Calculated properties

Fe2AlB2 [P4/mbm] | r2SCAN meta-GGA | cell volume per atom: 8.8 Å^3/atom; vs observed: Fe2AlB2 (Cmmm): volume 9.28 Å³/atom (diffraction)
Ta4FeSi [P4/mcc] | r2SCAN meta-GGA | formation enthalpy: -0.31 eV atom⁻¹
tetragonal HfPt6Ag [P4/mmm] | r2SCAN meta-GGA | incompressibility: 230 GPa
orthorhombic TaO(AsO4) [Cmc21] | HSE06 hybrid DFT | theoretical band gap: 4.96 eV